Simulation summary

| formula | symmetry | case | functional | remark | result | experiment |
|---|---|---|---|---|---|---|
| iron monoboride (FeB) | No. 62 | (001) face, 4.0 Å film | PBEsol | - | mean distance to the nearest neighbour 1.862 Å; distance between the film's outermost nuclei 2.857 Å; shortest distance between two atoms 1.678 Å | - |
| dhcp aluminum | No. 194 | - | PBE | - | volume 16.5 Å³/atom | Al (Fm-3m): volume 16.60 Å³/atom (diffraction) |
| Bi3S2SbTe4 | No. 8 | two-dimensional structure, 1 layer | PBE0@PBE | doubtful | ionization energy 5.86 eV | - |
| tungsten diarsenide (WAs2) | No. 12 | neutral tungsten vacancy (VW), 36-atom cell, As-rich | MACE-MPA-0 (machine-learned potential) | - | formation energy 0.97 eV | - |
| zinc silicon nitride (ZnSiN2) | No. 160 | (11-20) face, 9.1 Å film | PBE+D3(BJ) | - | ionization energy 5.33 eV | - |
| La2O6S(001) surface | No. 15 | 16.1 Å film | PBE | - | electron affinity 1.09 eV | - |
| wurtzite GaAs | P63mc | (10-10) surface, 10.6 Å film | PBE+D3 | - | electron affinity 4.08 eV | GaAs (cubic, F-43m): electron affinity 4.07 eV |
| AgCuNiSn(100) surface | No. 31 | 4.5 Å film | PBE | - | surface energy 0.82 J/m2 | - |
| β-nickel monoaluminide(101) surface | - | 12.2 Å film | PET-OMat-S (machine-learned potential) | - | surface energy 1.57 J/m2 | - |
| tetradymite-type Sb2SeTe2 | - | two-dimensional structure, 1 layer | PBE+D3(BJ) | - | electron affinity 4.21 eV | - |
| MoSi6W2 | No. 12 | aluminum substitutional on silicon (AlSi) (next to 3 Mo, 5 Si and 2 W), 1 in 18 | PBE | - | density of states within about 0.4 eV of the Fermi level 0.171 states/eV per atom | - |
| Hf2MgO6Sr | No. 121 | - | PBEsol | - | density 7.498 g/cm³; mean distance to the nearest neighbour 2.131 Å; lattice constant a 5.548 Å; lattice constant c 8.128 Å; mean distance from Sr to its 8 nearest neighbours 2.723 Å; mean distance from Mg to its 8 nearest neighbours 2.498 Å | - |
| BFN (Ba2FeNbO6) | No. 123 | - | r2SCAN | not the ground state | density of states within about 0.4 eV of the Fermi level 0.102 states/eV per atom; spin polarisation near the Fermi level -36.54 %; largest spin moment on one atom 3.983 μB | - |
| GePb4SeTe4(11-20) surface | No. 160 | 4.4 Å film | PBE | doubtful: it includes the strain energy of another functional's geometry | surface energy 0.14 J/m2 | - |
| corundum V2O3 | R-3c | - | r²SCAN+D3(BJ)-ATM | doubtful | density of states within about 0.2 eV of the Fermi level 0.595 states/eV per atom | - |
| Ag2Mo3(100) surface | No. 12 | 6.8 Å film | LDA | - | density of states within about 0.2 eV of the Fermi level 1.168 states/eV per atom | - |
| GaAlSb2 | R3m | - | revPBE+D3(BJ) | - | theoretical smallest direct gap 0.550 eV | - |
| Al2Ga3InN6 | No. 6 | neutral nitrogen vacancy (VN) (site 4 of 6), 24-atom cell | HSE06 | - | theoretical widest gap near the Fermi level 1.909 eV; theoretical gap between filled and empty levels 0.000 eV | - |
| BiO3Ru | No. 161 | - | PBEsol | doubtful | density of states within about 0.4 eV of the Fermi level 0.624 states/eV per atom | - |
| AgZr2(001) surface | No. 139 | 6.1 Å film | PET-MAD-S 1.6 (machine-learned potential) | - | surface energy 2.55 J/m2 | - |
| Pt4S8Se5Sn4Te3 | No. 8 | - | PBE+D3(BJ) | - | volume 22.0 Å³/atom | - |
| Bi2InSbSe6 | Cm | - | PBE+D3(BJ) | - | density 6.921 g/cm³; mean distance to the nearest neighbour 2.793 Å; lattice constant a 18.91 Å; lattice constant b 4.075 Å; lattice constant c 7.078 Å; β of the conventional cell 97.02 ° | - |
| AlIn4N6Sc | No. 8 | - | PBE | - | mean electron effective mass 0.15 m_e | - |
| lithium iodide (LiI) | - | (110) surface slab, about 11 Å thick, with H for the outermost I | HSE06@PBE | - | electron affinity 1.21 eV | - |
| RuNiAl2 | P4/mmm | - | MACE-MPA-0 (machine-learned potential) | - | lowest optical phonon at the zone centre (negative if imaginary) 151.0 cm⁻¹ | - |
| K2H6SnO6 | R-3 | - | MACE-MPA-0 (machine-learned potential) | - | volume 11.3 Å³/atom | volume 10.55 Å³/atom (diffraction) |
| AsP5Ta3V3 | No. 8 | - | MACE-MPA-0 (machine-learned potential) | - | bulk modulus 192 GPa | - |
| cubic Laves phase HfZn2 | - | titanium substitutional on hafnium (TiHf), 1 in 8 | r2SCAN | doubtful: it includes the strain energy of another functional's geometry | substitution energy -0.41 eV | - |
| C2NbSi | No. 156 | nitrogen substitutional on carbon (NC) (site 5 of 6), 1 in 18 | PBEsol | - | substitution energy -1.58 eV | - |
| GeSi2Sn | No. 160 | bismuth substitutional on germanium (BiGe), 1 in 7 | PBEsol | doubtful | density of states within about 0.4 eV of the Fermi level 0.185 states/eV per atom | - |
| B3 titanium monocarbide | - | - | PBEsol | - | volume 12.9 Å³/atom | TiC (Fm-3m): volume 10.13 Å³/atom (diffraction) |
| SSeTi | No. 186 | two-dimensional structure, 3 layers | LDA | doubtful | electron affinity 6.16 eV | - |